DFT results

Task: estimate the DFT (PBEsol) result for AgK5O2S [P4/mmm].
Answer: elastic constant C33 69.61 GPa, elastic constant C44 7.62 GPa, Poisson's ratio (Hill average) 0.304, longitudinal speed of sound in a polycrystal 4.152 km/s, transverse speed of sound in a polycrystal 2.205 km/s and elastic Debye temperature 244.3 K

Q: What does hybrid DFT (HSE06) give for Sr2LiPO [P4/mmm]?
A: The calculated band gap is 0.7 eV.

Task: estimate the DFT (PBEsol) result for C40 tantalum digermanide.
Answer: volume 16 Å³ per atom
Experimentally, it has a volume of 15.79 Å³/atom (diffraction).

Q: What does PET-OMat-S (machine-learned potential) give for Cu3AgY2 [P4mm] (remark: without LO-TO splitting)?
A: The highest zone-center phonon is 193 cm⁻¹.

Task: estimate the MACE-MPA-0 (machine-learned potential) result for LiNbO3-type zinc metagermanate [R3c] (+1.8% shear strain between [1-100] and [11-20]).
Answer: energy relative to the unstrained cell 1.004 meV/atom and shear stress 1.796 GPa

Task: estimate the rSCAN result for Pt2Au [I4/mmm] (remark: doubtful: it includes the strain energy of another functional's geometry).
Answer: formation energy 0.0 eV per atom

Task: estimate the DFT-LDA result for MnCo4Fe [P6/mmm] (+2.4% uniaxial strain along [0001], other dimensions held) (remark: doubtful).
Answer: calculated band gap 0.0 eV

Q: What does hybrid DFT (HSE06) give for NiAs-type SnPt [P63/mmc] (+0.75% biaxial strain in the (0001) plane)?
A: The volume is 20 Å³ per atom.
In the lab, unstrained SnPt (P63/mmc) shows a volume of 19.78 Å³/atom (diffraction).

Q: What does DFT-LDA give for cubic sodium tetrathioantimonate?
A: The volume is 21 Å³ per atom.
Experiment gives Na3SbS4 (P-421c) a volume of 23.39 Å³/atom (diffraction).

Task: estimate the DFT-LDA result for PtAu2Sc3 [P4/mmm].
Answer: formation energy -1.0 eV per atom

Q: What does DFT (PBEsol) give for V4Ge3Sn [R3m]?
A: The volume is 18 Å³ per atom.

Task: estimate the HSEsol result for PtNiSb2 [P-3m1].
Answer: density of states within about 0.2 eV of the Fermi level 0.346 states/eV per atom and mean Fermi velocity 8.578 10⁵ m/s

Q: What does DFT (PBEsol) give for Mn3Mg3Se4Te2 [P3m1] (+1% biaxial strain in the (0001) plane) (remark: not the ground state)?
A: The largest spin moment on one atom is 4.366 μB, the energy relative to the unstrained cell is 1.162 meV/atom and the mean in-plane stress, positive in tension is 0.685 GPa.

Q: What does DFT (PBEsol) give for HfTaGa [P4/nmm]?
A: The lowest optical phonon at the zone centre (negative if imaginary) is 82.57 cm⁻¹.

Task: estimate the DFT (r2SCAN) result for Zn4Mg2Se4STe [P1] (remark: without LO-TO splitting).
Answer: highest zone-center phonon 337 cm⁻¹

Task: estimate the HISS result for Ba2GaAl [R3m].
Answer: density of states within about 0.2 eV of the Fermi level 0.352 states/eV per atom and mean Fermi velocity 3.525 10⁵ m/s

Task: estimate the rVV10 result for hexagonal Ge2Bi2Te5 [P-3m1].
Answer: formation energy -0.2 eV per atom
Measurements on it find a formation enthalpy of -210 kJ/mol (powder, 298 K, EMF of concentration cells).

Q: What does vdW-DF-cx give for Cu2Sb-type manganese aluminum germanide [P4/nmm] (-1% uniaxial strain along [001])?
A: The density of states within about 0.2 eV of the Fermi level is 0.519 states/eV per atom, the spin polarisation near the Fermi level is -12.51 % and the largest spin moment on one atom is 2.096 μB.
Measurements on unstrained MnAlGe (Cu2Sb type, P4/nmm) find an ordered moment of 1.7 μB (for Mn, M(I) site).

Task: estimate the MACE-MPA-0 (machine-learned potential) result for magnesium germanium diphosphide [I-42d] (+1.5% shear strain between [100] and [001]).
Answer: energy relative to the unstrained cell 0.586 meV/atom and shear stress 0.561 GPa

Q: What does OFR2 give for MgZr3N [Pmmm] (at 12 GPa)?
A: The volume is 17 Å³ per atom.

Task: estimate the DFT (PBEsol) result for SnNi4Y [Cmmm] (remark: without LO-TO splitting).
Answer: highest zone-center phonon 319 cm⁻¹

Q: What does hybrid DFT (HSE06) give for Cd2ScPd2 [C2/m]?
A: The volume is 18 Å³ per atom.

Task: estimate the DFT (r2SCAN) result for Zr2La2O5Te2 [I4/mmm] (at 3 GPa).
Answer: volume 20 Å³ per atom

Task: estimate the DFT (r2SCAN) result for Rb4HCl2Br [P2/m] (-1% uniaxial strain along [100]) (remark: without LO-TO splitting).
Answer: highest zone-center phonon 446 cm⁻¹

Q: What does HSE06+D3(BJ) give for RuNO2F6 [Cmmm] (at 4.5 GPa)?
A: The calculated band gap is 3.5 eV.

Q: What does DFT-LDA give for GaB4As4Sb [I-4]?
A: The volume is 16 Å³ per atom.

Q: What does rVV10 give for Sc3LuC2F4 [Cm] (remark: doubtful)?
A: The electron effective mass is 0.66 electron masses.

Q: What does SG4 give for CdRu2Sc3 [P4/mmm] (remark: without LO-TO splitting)?
A: The highest zone-center phonon is 309 cm⁻¹.

Task: estimate the DFT (PBEsol) result for PtCs2F4Cl2 [I4/mmm] (+2% uniaxial strain along [001]).
Answer: energy relative to the unstrained cell 0.354 meV/atom and uniaxial stress, positive in tension 0.247 GPa

Task: estimate the DFT (PBEsol) result for Al5P2As3 [I-4m2] (at 3 GPa).
Answer: lowest optical phonon at the zone centre (negative if imaginary) 72.30 cm⁻¹, mean electronic relative permittivity 8.890 and long-wavelength refractive index (mean over directions) 2.982

Task: estimate the hybrid DFT (HSE06) result for SnPb2Se2Te [P3m1].
Answer: calculated smallest direct gap 0.574 eV

Q: What does hybrid DFT (HSE06) give for Ba3SiO [Imma] (at 1.5 GPa)?
A: The calculated band gap is 0.3 eV.
Experiment gives Ba3SiO (orthorhombic inverse perovskite, Pnma) at ambient pressure a band gap of 0.62 eV (ceramic, 300 K, diffuse reflectance).